First-principles data

monoclinic ZrTiCo$_2$Si$_4$ (Pm, #6), +2% biaxial strain in the (100) plane / DFT (PBE) / calculated bandgap energy: 0.0 eV
NaLiTaNbO6 (R3) / MACE-MPA-0 (machine-learned potential) / elastic stiffness c44: 47.56 GPa / ν$_H$: 0.259 / longitudinal acoustic velocity (polycrystalline average): 5.560 km/s / isotropic aggregate V$_S$: 3.172 km/s / elastic-constant Debye temperature T$_D$: 460.7 K
tetragonal MgAl$_2$ZrO$_6$ (P4/mmm, #123) / DFT (PBEsol) (remark: doubtful) / conduction-band effective mass: 0.66 m_e
tetragonal SrEu$_2$BiSb$_4$ (I4/mcm, #140) / PBE+U / net spin moment: 1.8 μB per atom
α-GaAsO4 (P3121), -3% biaxial strain in the (11-20) plane / DFT (PBE) / cell volume per atom: 14 Å3/atom [measured: unstrained GaAsO4 (P3121): volume = 13.63 Å³/atom (293 K, diffraction)]
trigonal TaSiC$_2$ (P3m1, #156) / DFT (PBE) / cell volume per atom: 12 Å3/atom
Ga2AlSb3 (C2/m), -2% biaxial strain in the (001) plane / PET-OMat-S (machine-learned potential) / ΔE vs. the undeformed cell: 6.370 meV per atom / average in-plane normal stress (+ tensile, − compressive): -2.252 GPa
rhombohedral Cd$_2$Sn$_2$C$_3$ (R3m, #160) / SevenNet-l3i5 (machine-learned potential) / ΔE$_f$: 1.0 eV atom⁻¹
PtSi (F-43m), at 12 GPa / DFT (PBE) (remark: without LO-TO splitting) / highest optical phonon frequency at Γ: 405 cm^-1
monoclinic TiCoNi$_2$Si$_4$ (Pm, #6) / rSCAN / N(E) within ~0.2 eV of E$_F$: 0.507 states/eV per atom
cubic BaSrTi$_2$O$_6$ (Fm-3m, #225), +0.75% uniaxial strain along [111] / DFT (PBEsol) / cell volume per atom: 12 Å3/atom
cubic TiSiO$_4$ (F-43m, #216) / GW (G₀W₀@LDA) / calculated E$_g$^dir: 7.415 eV
trigonal HfNbAlC (P3m1, #156) / DFT (r2SCAN) / cell volume per atom: 15 Å3/atom
rock-salt TiN (Fm-3m) / LAK / N(E) within ~0.2 eV of E$_F$: 0.427 states/eV per atom / average Fermi velocity: 7.058 10⁵ m/s
LaYGeI$_2$, free-standing 2D crystal, -0.75% biaxial strain in its plane / HSE06@PBE (remark: doubtful) / EA: 4.3 eV
orthorhombic Mg$_3$Zn$_5$Te$_8$ (Pmm2, #25), Pmm2 order with 25% unlike pairs / DFT (PBEsol) / cell volume per atom: 30 Å3/atom
rhombohedral HgZnSSe (R3m, #160) / Stillinger-Weber (force field) (remark: without LO-TO splitting) / highest optical phonon frequency at Γ: 425 cm^-1
BaSnGe3O9 (P-6c2) / rigid-ion Morse (force field) / cell volume per atom: 16 Å3/atom [measured: volume = 15.04 Å³/atom (diffraction)]
monoclinic Ti$_2$IrPdSi$_4$ (Pm, #6) / DFT (PBE) / ΔE$_f$: -0.5 eV atom⁻¹
trigonal Pb$_3$HfZr$_2$O$_9$ (P3m1, #156), -1.5% biaxial strain in the (0001) plane / DFT (PBEsol) / lattice strain perpendicular to the (0001) planes: 1.406 %
orthorhombic Rb$_2$S$_3$ (Cmc2$_1$, #36) / hybrid DFT (HSE06) / calculated E$_g$^dir: 2.427 eV
tetragonal Fe$_7$Co$_4$Pd$_3$ (P4/mmm, #123), on the lattice of Fe7Co4Ni3 / DFT (r2SCAN) / net spin moment: 2.1 μB per atom
cubic BaS (Fm-3m, #225), on the lattice of PbS / AM05 (remark: without LO-TO splitting) / highest optical phonon frequency at Γ: 208 cm^-1 [measured: unstrained BaS (NaCl type, Fm-3m): zone-centre TO phonon = 158 cm⁻¹]
RbNa5S6 (Amm2), +3% biaxial strain in the (010) plane / DFT-LDA / direction-averaged hole mass m$_h$ (harmonic mean): 1.166 m_e / ΔE vs. the undeformed cell: 5.255 meV per atom / average in-plane normal stress (+ tensile, − compressive): 1.324 GPa
orthorhombic LaNiHgSi (Cmmm, #65), on the lattice of LaNiZnSi / DFT (PBE) / N(E) within ~0.2 eV of E$_F$: 0.643 states/eV per atom
hexagonal Rb$_6$AuCuO$_2$ (P-6m2, #187) / MACE-MPA-0 (machine-learned potential) / Voigt–Reuss–Hill shear modulus: 5.03 GPa / isotropic Young's modulus in the Voigt–Reuss–Hill (VRH) scheme: 12.97 GPa / elastic stiffness c11: 18.00 GPa / elastic stiffness c12: 6.17 GPa / elastic stiffness c13: 4.14 GPa / elastic stiffness c33: 28.92 GPa
In2Ga2As3Sb (Amm2) / DFT-LDA (remark: doubtful: it includes the strain energy of another functional's geometry) / ΔE$_f$: -0.2 eV atom⁻¹
orthorhombic Mg$_3$Cd$_3$Zn$_2$O$_8$ (Pmm2, #25), -3% biaxial strain in the (001) plane / DFT (PBE) / cell volume per atom: 11 Å3/atom
trigonal Cu$_2$InAlO$_4$ (P-3m1, #164), +1.6% biaxial strain in the (0001) plane / DFT (PBE) / conduction-band effective mass: 0.55 m_e
GeSi3 (Cm), -3% biaxial strain in the (001) plane / PET-OMAD-S (machine-learned potential) / cell volume per atom: 20 Å3/atom
AuLiBrI (P3m1) / PET-MAD-S 1.6+D3(BJ) (machine-learned potential) (remark: without LO-TO splitting) / highest optical phonon frequency at Γ: 314 cm^-1
GeSb$_2$S$_4$, free-standing 2D crystal / PBE+SOC / calculated bandgap energy: 0.0 eV